PET-MAD-S 1.6 (machine-learned potential) run on Au4NF (I-4m2, #119) finished: volume per atom = 17 Å3/atom
r2SCAN+rVV10 run on h-boron nitride finished: volume per atom = 9 Å3/atom; vs experiment: volume 9.04 Å³/atom (diffraction)
DFT-r2SCAN run on TiSn2S3Se3, ultrathin sheet, uniaxial Δa/a_0 = -0.5%, with a the shortest lattice vector (remark: doubtful) finished: E_vac − E_VBM = 6.3 eV
MACE-MPA-0 (machine-learned potential) run on columbium finished: volume per atom = 18 Å3/atom; vs experiment: volume 18.56 Å³/atom (diffraction)
AM05 run on vanadium(IV) sulfide (P42/mnm, #136) finished: N(E) within ~0.2 eV of E_F = 0.758 states/eV per atom
DFT-PBE run on Tm-Cr-Fe compound TmCr2Fe10 (Immm, #71) finished: length of lattice vector a = 4.657 Å, lattice parameter b = 8.306 Å, c-axis lattice parameter = 8.397 Å
DFT-PBE run on Ta2O5 (I4/mmm) finished: length of lattice vector a = 5.291 Å, c-axis lattice parameter = 9.622 Å, ρ = 5.448 g cm⁻³, average distance from each atom to its closest neighbor = 1.922 Å; vs experiment: Ta2O5 (phase not stated): density 8.24 g/cm³
DFT-PBE run on MnNi4B2Ge (I4/mcm) finished: heat of formation = -0.2 eV/atom
GLLB-SC run on SnSi5C6 (Cm, #8) finished: reciprocal of the direction-averaged inverse hole effective mass = 0.554 mₑ
DFT-r2SCAN run on barium titanium tin oxide BaTi2SnO6 (P4/mmm, #123) (remark: doubtful: it includes the strain energy of another functional's geometry) finished: heat of formation = -2.9 eV/atom
DFT-PBEsol run on GeSi2O6 (C2), +2.4% uniaxial strain along [100], other dimensions held finished: strain energy E_s = 1.456 meV atom⁻¹, uniaxial stress σ (positive in tension) = 1.623 GPa
HSE06@PBE run on silver tantalum niobium oxide Ag2TaNbO6 (R-3, #148) finished: calculated band gap E_g = 3.5 eV
PBE+U run on Ni2Se3O8 (C2/c, #15) finished: maximum atom-resolved spin moment = 1.800 Bohr magnetons
DFT-PBEsol run on MgCdSSe (R3m, #160), -1.2% uniaxial strain parallel to [0001] finished: volume per atom = 25 Å3/atom
PBE+D3(BJ) run on ordered AlSe0.75S0.25, ultrathin sheet (remark: doubtful) finished: reciprocal of the direction-averaged inverse hole effective mass = 2.629 mₑ
PET-OMat-S+D3(BJ) (machine-learned potential) run on TlGaSeTe (P-6m2, #187) (remark: without LO-TO splitting) finished: ω_max(Γ) = 271 1/cm
DFT-PBE run on MoSTe, ultrathin sheet (remark: doubtful) finished: electron affinity (EA) = 3.4 eV
DFT-PBE run on ordered Sn0.5Si0.5O2 (P-421m, #113) finished: ρ = 5.730 g cm⁻³, average distance from each atom to its closest neighbor = 1.846 Å, length of lattice vector a = 4.525 Å, c-axis lattice parameter = 5.966 Å, avg. NN distance at the Sn site (6 neighbors) = 2.059 Å
PBE+D3 run on Zn3SeTe2 (Cmc21, #36), (001)-plane biaxial strain: +1.5% finished: strain energy E_s = 3.904 meV atom⁻¹, mean in-plane stress (negative in compression) = 1.456 GPa
rSCAN run on ordered Zr0.5Ti0.5N (P4/mmm, #123) finished: N(E) within ~0.2 eV of E_F = 0.426 states/eV per atom, average electron speed at the Fermi level = 7.147 10⁵ m/s
GW (G₀W₀@LDA) run on zinc silicon nitride (P3m1, #156), under uniaxial strain of +1% in the [0001] direction, other dimensions fixed finished: calculated direct gap E_g,dir = 1.955 eV
DFT-PBE run on elemental ruthenium (Fm-3m, #225) finished: length of lattice vector a = 3.809 Å, ρ = 12.15 g cm⁻³, average distance from each atom to its closest neighbor = 2.693 Å; vs experiment: Ru (hexagonal close packed, P63/mmc): density 12.2 g/cm³
MACE-MPA-0 (machine-learned potential) run on Pd2Ni2GeSi3 (Pm, #6), (010)-plane biaxial strain: +1.5% finished: volume per atom = 14 Å3/atom
GLLB-SC run on berlinite (aluminium orthophosphate), (11-20)-plane biaxial strain: -2.4% finished: calculated band gap E_g = 10.0 eV; vs experiment: unstrained AlPO4 (phase not stated): optical gap 8.1 eV
DFT-PBEsol run on cadmium mercury telluride Cd5HgTe6 (P3m1, #156) finished: heat of formation = -0.3 eV/atom
rigid-ion Morse (force field) run on strontium titanium tin oxide Sr2TiSnO6 (I4/m, #87), +1.6% uniaxial strain parallel to [100] (remark: doubtful: this method may have relaxed the cell to another structure than the given one) finished: volume per atom = 13 Å3/atom
DFT-PBE run on CdZn2Te3 (P3m1), +2% uniaxial strain along [1-100], other dimensions held (remark: doubtful) finished: ⟨ε_∞⟩ = 9.298, isotropically averaged refractive index n(λ → ∞) = 3.049
DFT-PBE run on yttrium scandium gallium nitride Y2ScGaN4 (R3m, #160) (remark: doubtful: it includes the strain energy of another functional's geometry) finished: heat of formation = -1.3 eV/atom
DFT-r2SCAN run on TiVCN (R3m, #160) finished: heat of formation = -1.2 eV/atom
revTPSS run on FeCoMnNi (Pmmm), +2% uniaxial strain along [100] finished: net magnetization = 1.2 μ_B/atom; vs experiment: unstrained FeCoMnNi (fcc, Fm-3m): saturation moment per atom 0.19 μB (as-cast, not at 0 K)
MACE-MPA-0+D3(BJ) (machine-learned potential) run on titanium orthosilicate (Cmmm, #65) (remark: without LO-TO splitting) finished: ω_max(Γ) = 853 1/cm
PET-OMAD-S (machine-learned potential) run on barium lead titanium oxide BaPbTi2O6 (P4/mmm, #123) finished: volume per atom = 12 Å3/atom